Within r2SCAN+SOC, B1 indium mononitride (at the lattice parameters of ScN) is found to have an arithmetic mean of the Voigt and Reuss shear moduli of 146.3 GPa, an E$_{VRH}$ of 375.7 GPa, an elastic modulus C$_{11}$ of 482.5 GPa, an elastic modulus C$_{12}$ of 193.4 GPa and an elastic modulus C$_{44}$ of 147.5 GPa. Ba$_{2}$ZrTiO$_{6}$ (#38) ((001) in-plane biaxial strain of -3%) was studied in rev-vdW-DF2, where its computed lowest direct band-gap energy E$_{dir}$ equals 3.018 eV. Within PBEsol, MoP (molybdenum monophosphide) (#62) is found to have an average volume per atom of 14.2 Å3/atom. In experiments on MoP (P-6m2), the volume is 14.35 Å³/atom (diffraction). Within PBE, Ge2COS (Cc) (-1.5% biaxial strain in the (001) plane) is found to have a computed lowest direct band-gap energy E$_{dir}$ of 1.686 eV. Within TPSS, BiFeO$_{3}$ (bismuth iron oxide) (#160) (remark: doubtful: it includes the strain energy of another functional's geometry) is found to have a heat of formation of -1.16 eV/atom. ordered In$_{0.5}$Ga$_{0.5}$Te (#23) was studied in PBE, where its average volume per atom equals 31.3 Å3/atom. Within PBE, MnFe$_{2}$Pt$_{4}$Ni$_{5}$ (#47) is found to have a near-Fermi-level density of states (DOS, window half-width ≈ 0.4 eV) of 0.826 states/eV per atom, a spin polarization P close to the Fermi level of -32.77 % and a largest on-site spin moment of 3.552 Bohr magnetons. BaSrRu$_{2}$O$_{6}$ (#38) was studied in vdW-DF-cx, where its heat of formation equals -1.98 eV/atom. ordered CdS$_{0.75}$Se$_{0.25}$ (#25) ((001) in-plane biaxial strain of +1.6%) was studied in PBE, where its maximum first-shell bond length around cadmium equals 2.678 Å and its out-of-plane strain ε$_{⊥}$ for the (001) orientation equals -2.281 %. LiLaIn$_{6}$ (#123) was studied in PBEsol, where its elastic modulus C$_{33}$ equals 70.95 GPa and its elastic modulus C$_{44}$ equals 29.44 GPa. ordered Hf$_{0.25}$Zr$_{0.75}$Se$_{2}$ (#12) was studied in PBEsol, where its average volume per atom equals 24.8 Å3/atom. Within LDA, SrGaSO$_{2}$ (#123) (at the lattice parameters of SrFeSO$_{2}$) is found to have a near-Fermi-level density of states (DOS, window half-width ≈ 0.2 eV) of 0.895 states/eV per atom. WSSe (Pm) was studied in GFN1-xTB (tight binding), where its average volume per atom equals 17.9 Å3/atom. Within PBE0, GaAl3P2Sb2 (P-4m2) is found to have a computed lowest direct band-gap energy E$_{dir}$ of 2.199 eV. Within HSEsol, CuTiF$_{6}$ (copper(II) hexafluorotitanate) (#2) is found to have a net magnetization of 0.12 Bohr magnetons per atom. Within PBE, CuAgO (#216) (remark: without LO-TO splitting) is found to have a maximum zone-center phonon frequency (no LO-TO splitting) of 110 cm-1. Zn$_{2}$InGaO$_{5}$ (#194) ((0001) in-plane biaxial strain of +1.5%) was studied in SevenNet-l3i5 (machine-learned potential), where its E(ε) − E(0) equals 3.883 meV atom⁻¹ and its average in-plane stress (tensile positive) equals 3.289 GPa. ordered W$_{0.5}$Mo$_{0.5}$Si$_{2}$ (#12) (sheared by +4.5% between the [001] and [010] axes) was studied in PET-OMAD-S (machine-learned potential), where its E(ε) − E(0) equals 15.32 meV atom⁻¹ and its τ$_{shear}$ equals 8.180 GPa. CsPbBr3 (I4/mcm) was studied in PET-OMAD-S (machine-learned potential), where its E − E(Pnma) equals 6.38 meV atom⁻¹. SnGeSi4N8 (Pm) (+2.4% uniaxial strain along [100]) was studied in PBE, where its maximum first-shell bond length around tin equals 2.040 Å and its mean ε$_{trans}$ equals -0.607 %. Within LDA, 2H-CuGaO2 (P63/mmc) (remark: doubtful) is found to have an elastic modulus C$_{11}$ of 266.5 GPa, an elastic modulus C$_{12}$ of 95.26 GPa, an isotropic Poisson ratio (VRH) of 0.339 and a polycrystalline longitudinal elastic wave velocity v$_{l}$ of 6.506 km/s. Within r2SCAN+rVV10, BiSbTe3 (Cm) (remark: doubtful: it includes the strain energy of another functional's geometry) is found to have a total energy with respect to the P2/m-ordered phase of 1.586 meV atom⁻¹. Within r2SCAN, Mn$_{2}$InB$_{2}$ (#65) is found to have a near-Fermi-level density of states (DOS, window half-width ≈ 0.2 eV) of 0.467 states/eV per atom. AgCuCl$_{2}$ (#166) (at a pressure of 12 GPa) was studied in PBEsol, where its lattice constant a equals 3.317 Å, its lattice constant c equals 19.44 Å, its theoretical density equals 6.518 g/cm3, its mean distance to the closest neighbouring atom equals 2.448 Å, its minimum first-shell distance around Cu equals 2.383 Å and its maximum first-shell bond length around copper equals 2.383 Å. Within PET-OMat-S (machine-learned potential), Mg4VN4 (P-43m) (-2.4% biaxial strain in the (110) plane) is found to have an average volume per atom of 12.0 Å3/atom. Within r2SCAN, Ge$_{2}$As$_{2}$Te$_{5}$ (#164) ((0001) in-plane biaxial strain of +1%) (remark: doubtful: the k-points may have missed a band edge, or a crossing of bands) is found to have a computed band-gap energy of 0.27 eV. fcc calcium metal was studied in PBEsol, where its theoretical density equals 1.639 g/cm3, its mean distance to the closest neighbouring atom equals 3.858 Å, its lattice constant a equals 5.456 Å and its average distance from the Ca site to its 12 nearest neighbors equals 3.858 Å. In experiments on it, the density is 1.54 g/cm³ (given as relative density) and a = 5.582 Å (face-centered cubic, 298 K). Within PBEsol, ScPb2TaO6 (Pmm2) (+2% uniaxial strain along [001]) is found to have a computed lowest direct band-gap energy E$_{dir}$ of 2.598 eV. Ti$_{2}$V$_{2}$Si$_{3}$Ge (#6) was studied in rSCAN, where its computed band-gap energy equals 0.00 eV. Within PBE, LiMg$_{2}$Pt (#225) ((111) in-plane biaxial strain of +2%) (remark: without LO-TO splitting) is found to have a maximum zone-center phonon frequency (no LO-TO splitting) of 365 cm-1. CdPbSSe (#160) ((10$\bar{1}$0) in-plane biaxial strain of -1%) was studied in PBEsol, where its lattice constant c equals 19.71 Å, its theoretical density equals 7.559 g/cm3, its mean distance to the closest neighbouring atom equals 2.797 Å, its minimum first-shell distance around S equals 2.715 Å, its maximum first-shell bond length around sulfur equals 2.954 Å and its out-of-plane strain ε$_{⊥}$ for the (10$\bar{1}$0) orientation equals 1.089 %. Within GFN1-xTB (tight binding), MoSSe (P-3m1) (-3% biaxial strain in the (0001) plane) (remark: doubtful: it relaxed to a cell whose proportions differ from the given one's by over 8%) is found to have an E(ε) − E(0) of 19.06 meV atom⁻¹ and an average in-plane stress (tensile positive) of -5.589 GPa.